First-principles data

| formula | symmetry | system | method | remark | calculated band gap [eV] | observed |
|---|---|---|---|---|---|---|
| vanadyl molybdate (VMoO₅) | No. 8 | - | BLYP | - | 0.00 | VMoO5 (P4/n): band gap 1.6 eV (photoacoustic spectroscopy) |
| AgIn₄ | No. 87 | (100) surface, 6.9 Å slab | HSE | - | 0.00 | - |
| tin dioxide (SnO₂) | No. 62 | (100) surface, 9.2 Å slab | LDA | - | 0.47 | SnO2 (P42/mnm): band gap 3.6 eV (n-type) |
| Cd2STe | R3m | (11-20) surface, 6.5 Å film | HSE | - | 2.36 | - |
| Ga₂In₄Se₃Te₃ | No. 8 | 2D sheet, 2-layer | SOGGA | - | 0.77 | - |
| Nb₁₀Ti | No. 12 | - | r²SCAN | - | 0.00 | - |
| KNaO | No. 65 | - | r²SCAN+rVV10 | - | 1.07 | - |
| BMg₂Pd₂Pt₄ | - | (101)-oriented slab, roughly 9 Å in thickness, corresponding to a {111} face of the cubic parent | HSE | - | 0.00 | - |
| CrRu₃ | No. 44 | (100) surface, 8.0 Å slab | HISS | - | 0.00 | - |
| ytterbium hexaboride (YbB₆) | No. 221 | - | GGA-PBEsol | 4f levels left out | 0.00 | band gap 0.3 eV (approximate, between B 2p valence and Yb 5d conduction states) |
| CuRhTi | No. 107 | - | GGA-PBEsol | - | 0.00 | - |
| Mg₂ScSn₃ | No. 65 | (010) surface, 7.1 Å slab | HSE | - | 0.00 | - |
| CaPdBi | F-43m | (110) surface, 4.7 Å film | GGA-PBEsol | - | 0.00 | - |
| RhRu₅ | No. 155 | (101̄0) surface, 4.0 Å slab | HSE | - | 0.00 | - |
| Se₂Te | No. 166 | 2D sheet, 5-layer | HSE06+D3 | - | 0.55 | - |
| AgPd₈Zn₂ | - | (010)-oriented slab, ≈10-Å-thick layer with the outermost Pd substituted by Ni, indices in the ordered crystal's lattice basis | HSE | - | 0.00 | - |